When Mg3Cd3S2Se4 (P3m1, No. 156) (uniaxial strain ε = -3% along [11-20]) is calculated with HSE06 hybrid DFT, the volume per atom is 26 Å3/atom.

When NiAs-type magnesium telluride (uniaxial strain ε = +1% along [1-100]) is calculated with r2SCAN meta-GGA, the volume per atom is 26 Å3/atom. In experiments on unstrained MgTe (P63mc), the volume is 32.42 Å³/atom (diffraction).

We ran r2SCAN meta-GGA on CrPbF6 (Fm-3m, No. 225) and found that its volume per atom is 19 Å3/atom.

We ran HSE06 hybrid DFT on Sn2MnZr6 (P-62m, No. 189) (under 4 GPa pressure) and found that its volume per atom is 21 Å3/atom.